ZrSi2GeO8 (space group P-1, triclinic) by LDA -> directionally averaged hole effective mass (harmonic mean) 1.623 mₑ
LiAgF2 (space group R-3m, rhombohedral), ε_[1-100] = -1%, uniaxial by RPBE (remark: doubtful) -> directionally averaged hole effective mass (harmonic mean) 1.323 mₑ
Mg4SSeTe2 (space group Imm2, orthorhombic) by GLLB-SC -> directionally averaged hole effective mass (harmonic mean) 0.595 mₑ
K2MnS2 (space group Ibam, orthorhombic), ε_[100] = +1.6%, uniaxial by PBEsol -> directionally averaged hole effective mass (harmonic mean) 0.917 mₑ, largest single-site spin moment (m_max) 4.059 μ_B, energy relative to the unstrained structure 0.325 meV/atom, uniaxial stress (tension positive) 0.357 GPa; vs measured: unstrained K2MnS2 (orthorhombic K2MnS2 type, Ibam): ordered moment 2.279 μB (single crystal, for Mn, 4 K, single-crystal neutron diffraction)
Zn5S3Se2 (space group R3m, rhombohedral) by r2SCAN+rVV10 -> directionally averaged hole effective mass (harmonic mean) 0.398 mₑ
Zn2Cd2Se3Te (space group Pmm2, orthorhombic) by PBE (remark: doubtful) -> directionally averaged hole effective mass (harmonic mean) 0.156 mₑ
W3MoS4Se4 (space group Pm, monoclinic) by r2SCAN+rVV10 -> directionally averaged hole effective mass (harmonic mean) 0.729 mₑ
GaAl3AsSb3 (space group Cm), -1% biaxial strain in the (100) plane by LDA -> directionally averaged hole effective mass (harmonic mean) 0.149 mₑ, energy relative to the unstrained structure 2.225 meV/atom, mean in-plane stress (negative in compression) -1.345 GPa
K3Cu3As2 (space group R-3m, rhombohedral), +3% isotropic strain within the (0001) plane by LDA (remark: doubtful) -> directionally averaged hole effective mass (harmonic mean) 0.886 mₑ
GeSi3O8 (space group C2/m, monoclinic), ε_[001] = -1%, uniaxial by PBE -> directionally averaged hole effective mass (harmonic mean) 1.270 mₑ
Ge3SiO8 (space group Cmmm, orthorhombic), +0.5% isotropic strain within the (001) plane by TASK -> directionally averaged hole effective mass (harmonic mean) 1.321 mₑ
BaSrHfSnO6 (space group Pmmm, orthorhombic) by PBEsol (remark: doubtful) -> directionally averaged hole effective mass (harmonic mean) 1.158 mₑ
SnSSe (space group P3m1, trigonal), ε_[1-100] = +1.2%, uniaxial by PBE+D3(BJ) (remark: doubtful) -> directionally averaged hole effective mass (harmonic mean) 0.691 mₑ
In2Al2As2SbP (space group P1), P1 order with 67% unlike pairs by LAK -> directionally averaged hole effective mass (harmonic mean) 0.219 mₑ
cubic AlLaO3 (space group Pm-3m, cubic), ε_[110] = +3%, uniaxial by r2SCAN+D3(BJ)-ATM+SOC -> directionally averaged hole effective mass (harmonic mean) 0.944 mₑ, energy relative to the unstrained structure 10.57 meV/atom, uniaxial stress (tension positive) 10.26 GPa
silicon(IV) oxide (space group Fddd, orthorhombic) by LDA -> directionally averaged hole effective mass (harmonic mean) 2.205 mₑ
BaAl2ZrO6 (space group P4/mmm), on the lattice of BaAl2TiO6 by SCAN -> directionally averaged hole effective mass (harmonic mean) 1.879 mₑ
InGaAl2AsP2Sb (space group Pm, monoclinic) by MS2 -> directionally averaged hole effective mass (harmonic mean) 0.230 mₑ
Sb4Se3Te3, nanosheet, biaxially strained in plane by +3% by PBE+D3(BJ) -> directionally averaged hole effective mass (harmonic mean) 0.990 mₑ, energy relative to the unstrained structure 13.78 meV/atom, mean in-plane stress (σxx + σyy)/2 (negative in compression) 2.339 N/m
RbGeBrI2 (space group Cm, monoclinic), ε_[001] = +2.4%, uniaxial by PBEsol -> directionally averaged hole effective mass (harmonic mean) 0.144 mₑ, energy relative to the unstrained structure 1.163 meV/atom, uniaxial stress (tension positive) 0.436 GPa
HfSSe (space group P3m1, trigonal) by LDA -> directionally averaged hole effective mass (harmonic mean) 0.255 mₑ
tetragonal SnTiO3 (space group P4mm, tetragonal) by r²SCAN -> directionally averaged hole effective mass (harmonic mean) 0.483 mₑ
Mg2PbZnTe4 (space group R3m, rhombohedral) by LDA -> directionally averaged hole effective mass (harmonic mean) 0.816 mₑ
In2GaAlO6 (space group P-6m2) by PBEsol -> directionally averaged hole effective mass (harmonic mean) 1.792 mₑ